1. LaGaAsBi (C2221): r2SCAN V/N 27 Å³/atom
2. La4CoPdSn8 (Cm): PET-OMat-S (machine-learned potential) V/N 27 Å³/atom
3. TiMoFe (Imma): PBEsol V/N 14 Å³/atom
4. InSnAs (I4mm): PET-OMat-S (machine-learned potential) V/N 26 Å³/atom
5. NbZrSTe3 (P3m1): rVV10 V/N 27 Å³/atom
6. cubic strontium titanate (Pm-3m): PET-OMAD-S+D3(BJ) (machine-learned potential) V/N 12 Å³/atom [measured: volume = 11.85 Å³/atom (diffraction)]
7. RbKC2O2 (Cmcm), -3% axial strain in the [010] direction: HSE06 V/N 18 Å³/atom
8. W2MoSiC4 (P3m1), P3m1 order with 20% unlike pairs: PET-MAD-S 1.6 (machine-learned potential) V/N 12 Å³/atom